Calculated properties

DFT (r2SCAN) run on SrPb4S5 (Immm) finished: V/N = 26.9 Å3/atom
AM05 run on Cs2Rb4Au6SbAs3 (Pm) finished: V/N = 31.8 Å3/atom
MACE-MPA-0 (machine-learned potential) run on Ti2Pd2Sn (R-3m) finished: V/N = 16.6 Å3/atom
hybrid DFT (HSE06) run on rhombohedral KNbO3 finished: V/N = 13.0 Å3/atom [experiment: KNbO3 (P4mm): volume = 12.98 Å³/atom (diffraction)]
r2SCAN+rVV10 run on Sc4NiCu2Ga (R-3m) finished: V/N = 16.9 Å3/atom
DFT (r2SCAN) run on Ca2PdAu (Cmmm) finished: V/N = 22.5 Å3/atom
DFT (PBEsol) run on MgCdHg4Zn2Te8 (Cm) finished: V/N = 32.7 Å3/atom
r2SCAN+rVV10 run on half-Heusler TiNiGe finished: V/N = 14.7 Å3/atom